Ni3SnN [Pm-3m, #221]; PBEsol; volume 11.4 Å³/atom
sodium alanate [Cmcm, #63]; r2SCAN; volume 13.1 Å³/atom [expt.: NaAlH4 (I41/a): volume 11.92 Å³/atom (diffraction)]